NbMoN2 in P-6m2 was studied in PET-OMat-S (machine-learned potential), where its V/N equals 10.5 Å³ per atom. Within LDA, a free-standing 2D crystal of r-boron nitride (4 layers) (remark: doubtful) is found to have an electron affinity χ of 1.82 eV. In the lab, BN (cubic, F-43m) shows an electron affinity of -0.3 eV. Pb2Ge2SeS2Te3 in Cm, monoclinic was studied in PET-MAD-S 1.6 (machine-learned potential), where its max. Γ phonon freq. (computed cell) equals 330.4 cm⁻¹. MoVS4 in P-3m1, trigonal was studied in GGA-PBE, where its DOS near E_F (about ±0.4 eV) equals 0.270 states/eV per atom, its electron spin polarization in an energy window around E_F equals -19.03 % and its max. atomic spin moment m_s equals 0.698 Bohr magnetons. Within GGA-PBEsol, Hf4CN3 in Pm-3m, cubic is found to have a DOS near E_F (about ±0.4 eV) of 0.282 states/eV per atom. Within LDA, the orthorhombic iron disulfide(0 1 0) surface (13.5 Å film) (remark: doubtful) is found to have an ionization energy of 5.29 eV. The (010) surface of RbKCu2O4 in Amm2 (7.0 Å film) was studied in GGA-PBEsol, where its ionization energy equals 3.78 eV. A free-standing 2D crystal of MgSn3O4 in I4mm, tetragonal (1 layer) was studied in PBEsol+D3 (remark: doubtful), where its m_e* equals 1.29 m_e. A Pb substitutional on Ga (site 2 of 2) in Lu3GaO6 in R-3, rhombohedral (1 in 4) was studied in GGA-PBEsol, where its substitution energy equals 4.45 eV. Within GGA-PBE, Ge substituting for B in B2Te5 in I4/m (1 in 8) (remark: doubtful: the moment doesn't fit the electron count, so bands are partly filled on this k-mesh) is found to have a total spin magnetic moment of the cell of 0.632 Bohr magnetons and a max. atomic spin moment m_s of 0.052 Bohr magnetons. the theta-alumina(1 1 0) surface (11.4 Å film) was studied in GGA-PBE, where its E_surf equals 1.86 J/m². As measured, Al2O3 (phase not stated) has a mean surface energy of 0.905 J/m² (face). Within GGA-PBEsol, the MoAl5(10-10) surface in P6_322, hexagonal (8.5 Å film) is found to have an average nearest-neighbor distance of 2.661 Å, a film thickness t from the outermost nuclear positions of 7.090 Å and a minimum nearest-neighbour distance of 2.592 Å. Within r²SCAN+D3(BJ), N substituting for S in 2H-WSSe in P63mc (1 in 8) is found to have a cell parameter a of 3.221 Å, a lattice parameter c of 12.65 Å, a doped-site bond distance d_avg, averaged over the 3 nearest neighbours of 2.006 Å and a volume change per atom of -1.164 %. Al3NPAs in P3m1 was studied in GGA-PBEsol, where its C44 equals 36.95 GPa, its Voigt-Reuss-Hill Poisson ratio ν_VRH equals 0.323, its Vickers hardness (empirical model) equals 5.708 GPa, its longitudinal sound velocity v_l (polycrystalline) equals 6.760 km/s, its S-wave velocity of the polycrystalline material equals 3.456 km/s and its Debye temperature from elastic constants equals 443.5 K. Within PBE+D3(BJ), selenium in P3_121, trigonal is found to have a cell parameter a of 4.065 Å and a lattice parameter c of 5.133 Å. Experimentally, it has a = 4.364 Å (300 K). The (100) surface of MgSb2O6 in P42/mnm (4.7 Å film) was studied in MS2, where its calculated energy gap equals 2.16 eV. Experimentally, bulk MgSb2O6 (P42/mnm) has an optical gap of 4.3 eV (powder, optical).